First-principles data

KMgSb (space group P4/nmm), -2% biaxial strain in the (001) plane | PET-OMat-S (machine-learned potential) (remark: without LO-TO splitting) | highest Γ-point phonon frequency 265 cm⁻¹
AlB3P4 (space group Imm2, #44) | PBE+D3(BJ) (remark: without LO-TO splitting) | highest Γ-point phonon frequency 1016 cm⁻¹
Ga2AgFe (space group Amm2, #38) | DFT (LDA) | DOS within ~0.2 eV of EF 0.639 states/eV per atom | Fermi velocity averaged over the Fermi surface 3.236 10⁵ m/s | degree of spin polarisation around EF -53.95 % | largest local spin magnetic moment μ_spin 2.208 μ_B
ordered Cd0.5Zn0.5S (space group P3m1, #156), uniaxially strained by -2.4% along [1-100] | PBEsol+U | calculated lowest direct bandgap 1.417 eV
Ga-I, under biaxial strain of +1.2% in the (100) plane | DFT-PBE | mean atomic volume 21 Å³ per atom [lab value: unstrained Ga (Cmce): volume = 19.47 Å³/atom (diffraction)]
4H-ZnS (space group P6_3mc, #186), biaxially strained by +1.5% in the (0001) plane, cell otherwise fixed | GLLB-SC | calculated lowest direct bandgap 3.787 eV [lab value: unstrained ZnS (4H, P63mc): band gap = 3.85 eV]
ordered Ca2AsCl0.2Br0.8 (space group R-3m, #166) | PET-OMat-S (machine-learned potential) | mean atomic volume 29 Å³ per atom
ordered W0.5Mo0.5Se2 (space group P-6m2, #187), biaxially strained by +2.4% in the (0001) plane, cell otherwise fixed | GFN1-xTB (tight binding) | directionally averaged hole effective mass (harmonic mean) 0.619 m₀ | strain energy per atom 11.99 meV per atom | average in-plane stress (σxx + σyy)/2 (tensile > 0) 3.951 GPa
CoPd (space group R-3m, #166), under biaxial strain of -0.75% in the (0001) plane | MACE-MPA-0 (machine-learned potential) (remark: not the ground state) | strain energy per atom 1.838 meV per atom | average in-plane stress (σxx + σyy)/2 (tensile > 0) -2.982 GPa
Pb6S3SeTe2 (space group C2/m, #12), uniaxially strained by -0.8% along [100] | DFT-PBE | strain energy per atom 0.279 meV per atom | σ (uniaxial, tension positive) -0.366 GPa
Ni2PtCo9 (space group P4/mmm, #123), under biaxial strain of +4.5% in the (001) plane | DFT-PBEsol | magnetic moment 1.4 Bohr magnetons per atom
Ga2Sc8InYN12 (space group C2/m, #12) | DFT (LDA) | calculated bandgap energy 0.3 eV
VHfSe4 (space group Pc, #7), biaxially strained by +1.5% in the (001) plane, cell otherwise fixed | DFT (LDA) | magnetic moment 0.2 Bohr magnetons per atom
AlGa2P2As (space group P3m1, #156) | DFT-PBE | CBM effective mass 0.10 m₀
L10 CuAu, under biaxial strain of +1% in the (001) plane | DFT-PBEsol | mean atomic volume 14 Å³ per atom [lab value: unstrained CuAu (P4/mmm): volume = 14.39 Å³/atom (diffraction)]
ordered Ta0.5Nb0.5Mo (space group C2/m, #12) | BLYP (remark: doubtful: it includes the strain energy of another functional's geometry) | ΔHf 0.0 eV atom⁻¹
h-Al2Ti | PET-OMat-S (machine-learned potential) | compression modulus 105 GPa
YScAl2O6 (space group P-3m1) | mBJ | directionally averaged hole effective mass (harmonic mean) 1.415 m₀
Al2AsSb (space group Pmm2) | PBE+D3 (remark: doubtful: it includes the strain energy of another functional's geometry) | ΔHf -0.3 eV atom⁻¹
Li3Te4TaO12 (space group P1, #1) | DFT-PBE | CBM effective mass 1.53 m₀
ordered Hf0.375Zr0.375Ti0.25O2 (space group C2, #5) | PBE0 | calculated lowest direct bandgap 5.869 eV
ScInO3 (space group C2/m, #12) | MACE-MPA-0 (machine-learned potential) | Hill shear modulus 43.31 GPa | modulus of elasticity (Hill average) 118.0 GPa
NbInN2Br2, 2D form | DFT-PBE | calculated lowest direct bandgap 1.355 eV
Ag3CuCo2Sn2 (space group Amm2) | DFT-r2SCAN | degree of spin polarisation around EF -29.72 % | largest local spin magnetic moment μ_spin 1.678 μ_B
Zn4AlVO8 (space group P2/m), +2.4% uniaxial strain along [001] | MACE-MPA-0 (machine-learned potential) | mean atomic volume 11 Å³ per atom
C, 2D form | DFT (LDA) (remark: doubtful) | work function φ 4.5 eV
AlInO3 (space group R32, #155), under biaxial strain of -0.5% in the (0001) plane | PBE+D3(BJ) (remark: doubtful) | directionally averaged hole effective mass (harmonic mean) 1.683 m₀
HfTi3Si4 (space group P21/m), -2.25% uniaxial strain along [100], other dimensions held | DFT-r2SCAN | average nearest-neighbor distance 2.478 Å | shortest bond length from Ti to its first coordination sphere 2.540 Å | distance from Ti to its farthest first-shell neighbor 2.801 Å
Ba2TiNbO6 (space group P4/mmm) | MACE-MPA-0 (machine-learned potential) | compression modulus 158 GPa
GaBaBO3F2 (space group P6_3/m, #176) | HSE06@PBE | calculated bandgap energy 7.2 eV
Ga2NP (space group Cm), +1.5% uniaxial strain along [001] | DFT-PBEsol | strain energy per atom 1.664 meV per atom | σ (uniaxial, tension positive) 2.552 GPa
CuPt-ordered In0.5Ga0.5Sb | PBE+D3(BJ) | compression modulus 44 GPa